compound, space group, case, lab value, functional, remark, result
MnHgTeO6, P321, -, -, r2SCAN+U, -, calculated density 7.45 g cm⁻³; energy above the convex hull of competing phases 75 meV/atom
Fe2Cr, P-3m1, (10-12) slab, -, r²SCAN, -, WF 4.34 eV
Al3BeLiSi33C36, Cm, -, -, HSE, -, calculated energy gap 3.02 eV
NiAs2O6, P-31m, -, -, r2SCAN+U, -, modulus of elasticity in shear 96 GPa; Young's modulus 244 GPa
Rh2ReMoTi2C3, R3m, -, -, r²SCAN, -, magnetization M 0.00 μ_B/atom
Hf3Zn8Mg24Li4O40, P1, -, -, r²SCAN, -, calculated density 5.02 g cm⁻³; energy above the convex hull of competing phases 49 meV/atom; cohesive energy per atom 5.12 eV per atom
Al14Ga8Mg3Sr8Li7N31, P1, -, -, r²SCAN, -, enthalpy of formation -1.09 eV per atom
SrGe2, Pnma, -, -, r2SCAN+rVV10, -, weighted surface energy γ̄ (Wulff shape) 0.68 J/m2; proportion of the equilibrium particle surface occupied by the dominant facet type 24 %; flatness of the equilibrium crystal habit 1; elongation of the equilibrium crystal shape 1.02; sphericity (Wulff construction) 0.96; energy of formation for a particle 5 nanometres in size -0.428 eV per atom
Li7BiTe2, I4/mmm, "neutral Te vacancy, Te-rich", -, r2SCAN+rVV10, -, defect formation energy 4.27 eV
SrMo4Re2Se8, P-1, (010) surface, -, r²SCAN, -, specific surface energy 0.45 J/m2
Cu9Na, P-3, -, -, r2SCAN+rVV10, -, modulus of elasticity in shear 16 GPa; Young's modulus 44 GPa
Tl2Ge2O7, C2/m, Cu_i, -, r²SCAN, may include the filling of a band, Cu–host binding energy for a single guest atom -0.77 eV
Hf5AuB8Bi, P3m1, -, -, r²SCAN, -, calculated density 12.29 g cm⁻³; energy above the convex hull of competing phases 62 meV/atom; cohesive energy per atom 6.68 eV per atom; D(EF) 0.18 per eV per atom
Pb2Ba3O7, P4_2/mnm, -, -, r²SCAN, -, incompressibility 103 GPa
InY3As4, Pm-3m, -, -, r²SCAN, -, magnetization M 0.00 μ_B/atom
CaAs2O4, P4_2/mbc, -, -, r²SCAN, -, magnetization M 0.00 μ_B/atom
Al3InMg2Te4Se4, P1, -, -, r2SCAN+rVV10, -, calculated lowest direct bandgap 2.18 eV
Sc2O3, C2/m, -, Sc2O3 (Ia-3): volume = 11.96 Å³/atom (diffraction), r2SCAN+rVV10, -, cell volume per atom 11.9 Å^3/atom
SnO2, P321, -, SnO2 (P42/mnm): volume = 11.97 Å³/atom (diffraction), r²SCAN, -, cell volume per atom 11.9 Å^3/atom
Ba2P2S6, P21/c, (010) surface, -, r2SCAN+rVV10, -, specific surface energy 0.45 J/m2
Cd4Rb3CsCl12, Pm, -, -, r2SCAN+rVV10, -, enthalpy of formation -1.82 eV per atom
Sm2Li2Ge3, Cmcm, -, "volume = 19.75 Å³/atom (200 K, diffraction)", r²SCAN, -, cell volume per atom 19.9 Å^3/atom
Sc2Ge2O7, C2/c, -, -, r²SCAN, -, calculated energy gap 5.09 eV
Re2ZnN4, Pnnm, -, -, r²SCAN, -, cell volume per atom 10.9 Å^3/atom